First-principles data

Q: What does revPBE give for a two-dimensional (2D) nanosheet of GeTe?
A: The ionization potential is 4.1 eV.

Task: estimate the PBE+D3(BJ) result for a (110)-oriented film of AgCl (slab thickness of about 10 Å).
Answer: ionization potential 5.4 eV

Q: What does DFT (PBE) give for the (11-20) surface of Ga3AlN4 [P3m1] (6.4 Å film)?
A: The ionization potential is 5.9 eV.

Task: estimate the HSE06@PBE result for the (100) surface of tetragonal HgTeWO6 [P-42_1m] (8.0 Å slab).
Answer: ionization potential 8.6 eV

Q: What does DFT (PBE) give for the (11-20) surface of rhombohedral Li2NbBiO6 [R-3] (10.5 Å slab)?
A: The ionization potential is 7.1 eV.

Task: estimate the DFT (PBE) result for a (11-20) film of ScInN2 (about 7 Å thick, with Y for the outermost Sc).
Answer: ionization potential 4.1 eV

Q: What does DFT (PBE) give for the (11-20) surface of trigonal Al2NP [P3m1] (3.5 Å slab)?
A: The ionization potential is 5.7 eV.

Q: What does DFT (r2SCAN) give for the (010) surface of orthorhombic SnSi5 [Imm2] (H-terminated 11.9 Å slab)?
A: The ionization potential is 4.4 eV.

Task: estimate the MS2 result for a neutral V(Te) center (3-fold site) in a sheet of Sb2SSeTe (20-atom supercell) (remark: doubtful).
Answer: ionization potential 5.0 eV

Q: What does HSE06@PBE give for a sheet of Sn2BiNbO6 [R3] (2 layers) (remark: doubtful)?
A: The ionization potential is 5.4 eV.

Q: What does HSE06@PBE give for the (110) surface of Pb2SSe [P4/mmm] (9.0 Å film)?
A: The ionization potential is 4.7 eV.

Q: What does DFT (PBEsol) give for the (001) surface of rutile SnO2 (6.4 Å slab)?
A: The ionization potential is 6.9 eV.
As measured, SnO2 (P42/mnm) has an ionisation energy of 8.6 eV.

Q: What does DFT (PBE) give for the (110) surface of zinc blende SiGe [F-43m] (H-terminated 4.0 Å slab)?
A: The ionization potential is 5.0 eV.

Task: estimate the DFT (PBE) result for the (010) surface of ferroelectric NaNO2 (13.6 Å slab).
Answer: ionization potential 6.3 eV

Q: What does DFT (PBE) give for the (100) surface of MgSiO3 [C2/m] (20.7 Å film)?
A: The ionization potential is 6.5 eV.

Task: estimate the HSE06@PBE result for the (100) surface of stishovite (SiO2) (12.7 Å slab).
Answer: ionization potential 10.0 eV
As measured, SiO2 (amorphous) has an ionisation energy of 9.4 eV.

Q: What does DFT (PBEsol) give for a (010)-oriented film of Ga2Se3 (slab thickness of about 12 Å)?
A: The ionization potential is 5.5 eV.

Task: estimate the PBE+D2 result for a (110)-oriented film of InSb (slab thickness of about 9 Å).
Answer: ionization potential 4.6 eV

Task: estimate the HSE06@PBE result for the (11-20) surface of rhombohedral BiAlO3 (10.8 Å slab).
Answer: ionization potential 6.7 eV

Q: What does WC give for the (11-20) surface of InAlSb2 [P3m1] (4.5 Å film)?
A: The ionization potential is 5.2 eV.

Q: What does DFT-LDA give for a two-dimensional (2D) nanosheet of Sn2Se3S?
A: The ionization potential is 6.2 eV.

Task: estimate the DFT (PBEsol) result for a (110) film of PbSnTe2 (about 10 Å thick ({100} on the underlying cubic axes)).
Answer: ionization potential 4.1 eV

Task: estimate the DFT (PBEsol) result for the (110) surface of zinc blende GaAs [F-43m] (8.1 Å slab).
Answer: ionization potential 5.0 eV
As measured, the (110) surface of GaAs (F-43m) has an ionisation energy of 5.5 eV (zinc blende, single crystal, (110) face, cleaved in UHV).

Q: What does DFT (PBE) give for the (100) surface of orthorhombic Ga2AlAs2Sb [Imm2] (8.4 Å slab)?
A: The ionization potential is 4.8 eV.

Q: What does DFT (r2SCAN) give for the (110) surface of CsCl-type CsI (6.6 Å slab)?
A: The ionization potential is 5.3 eV.
In experiments on CsI (Pm-3m), the ionisation energy is 6.4 eV (photoemission threshold).

Q: What does PBE+D3(BJ) give for the (11-20) surface of rhombohedral MgZnSe2 [R3m] (6.1 Å slab)?
A: The ionization potential is 5.8 eV.

Q: What does DFT (r2SCAN) give for the (111) surface of cuprite (Cu2O) (7.3 Å slab)?
A: The ionization potential is 4.9 eV.
In the lab, it shows an ionisation energy of 5.62 eV (cuprite, simple cubic, (111) face, 300 K, photoemission with 6 eV laser light).

Task: estimate the HSE06+D3(BJ) result for the (10-10) surface of 2H-GaCuO2 (5.2 Å slab).
Answer: ionization potential 5.8 eV

Q: What does LDA+U give for the (100) surface of orthorhombic TiGeO4 [Pmn2_1] (7.3 Å slab)?
A: The ionization potential is 6.1 eV.

Task: estimate the RPBE result for the (100) surface of polar orthorhombic ZrO2 (5.3 Å slab).
Answer: ionization potential 7.2 eV

Task: estimate the DFT (PBE) result for a two-dimensional (2D) nanosheet of GeSe (with +0.75% equibiaxial strain applied in the sheet plane).
Answer: ionization potential 5.0 eV

Q: What does PBE0@PBE give for the (010) surface of monoclinic Al4PAs3 [Cm] (9.9 Å slab)?
A: The ionization potential is 6.3 eV.